DFT results

BiSc₂I₂ (bismuth scandium iodide) [R-3m] by r2SCAN+D4 => calculated band gap 0.00 eV
Cu₂CdSiS₄ [Pmn2₁] by HSE06 with spin-orbit coupling => calculated band gap 2.33 eV [experimental value: band gap = 2.45 eV (orthorhombic)]
HfZr₄N₆ (hafnium zirconium nitride) [Cmcm] by HSE06 => calculated band gap 0.00 eV
Sc2O3 [R-3c], start: r²SCAN by GW (G₀W₀@r2SCAN) => calculated band gap 6.81 eV [experimental value: Sc2O3 (Ia-3): band gap = 5.9 eV (single crystal)]
Mg16Sn15GeO48 [R3] by r2SCANh => calculated band gap 4.52 eV
K₄ZnAs₂ (potassium zinc arsenide) [R-3m] by HSE06+D3 => calculated band gap 1.52 eV
Ag₁₆Mg₇ZnGe₈O₃₂ [I-4] by r²SCAN => calculated band gap 0.75 eV
Sr₇Mn₆O₁₉ (strontium manganese oxide) [C2/m] by HSE06 => calculated band gap 3.74 eV
Ag₈Mg₁₆GaAl₇Te₃₂ [I-42m] by HSEsol => calculated band gap 2.47 eV
Cu₂ZnGeSe₂S₂ [Pmn2₁] by HSE06 with spin-orbit coupling => calculated band gap 1.44 eV [experimental value: Cu2ZnGeSe2S2 (alloy, I-4): band gap = 1.69 eV (film, external quantum efficiency edge)]
Ag2S [Cmcm] by HSE06 => calculated band gap 2.09 eV [experimental value: Ag2S (P21/c): band gap = 0.92 eV (powder, diffuse reflectance spectroscopy)]
wolframite InTaO₄, start: r²SCAN by GW (G₀W₀@r2SCAN) => calculated band gap 5.73 eV
VAsO₄ [Pbcn] by G0W0 with spin-orbit coupling => calculated band gap 4.59 eV
CsAsTe₂ [P2₁/c] by HSE06 => calculated band gap 1.05 eV
Ag₃₂Sn₇WSe₃₂ (silver tin tungsten selenide) [Cm] by HSE06 => calculated band gap 0.38 eV
CdCo2O4 [Fd-3m] by HSE06 => calculated band gap 3.76 eV
delafossite CuFeO₂ [R-3m] by r2SCAN+U => calculated band gap 1.31 eV [experimental value: band gap = 1.5 eV (p-type)]
ScSeS [C2/m] by HSE06 => calculated band gap 1.80 eV
BaSr₂Ca₂F₁₀ (barium strontium calcium fluoride) [I4/mmm] by r²SCAN => calculated band gap 7.18 eV
Cu3Al [P4/nmm] by r²SCAN => calculated band gap 0.00 eV
ZnGeAsP [Cc] by HSE06 => calculated band gap 1.61 eV
NaInO₂ (sodium indium oxide) [R-3m] by HSE06 => calculated band gap 3.59 eV [experimental value: band gap = 3.9 eV (powder)]
Li₂HgSnSe₄ (lithium mercury tin selenide) [Pc] by DD-r2SCANH with spin-orbit coupling => calculated band gap 2.48 eV [experimental value: Li2HgSnSe4 (Pmn21): band gap = 1.93 eV (single crystal)]
ZnSiAsP [I2₁2₁2₁] by r2SCANh => calculated band gap 1.89 eV